[DFT-r2SCAN] BaAu2 (#141): volume per atom = 29 Å³/atom; vs measured: BaAu2 (P6/mmm): volume 27.44 Å³/atom (diffraction)
[PET-OMat-S (machine-learned potential)] Y3MnAl3Ge2 (#189) (remark: not the ground state): incompressibility = 67 GPa
[DFT-r2SCAN] (11-20)-oriented SrMg2Rh surface (#160), 6.9 Å film: workfunction = 3.1 eV
[DFT-r2SCAN] Ba2SrSn2Sb4 (#12), Sb-site Si (Si_Sb) (7-fold site), 1 in 16: lattice constant a = 16.82 Å, unit-cell parameter b = 5.226 Å, lattice parameter c = 7.677 Å, average of the 7 shortest interatomic distances from the doping site = 3.199 Å, change in average atomic volume = -1.404 %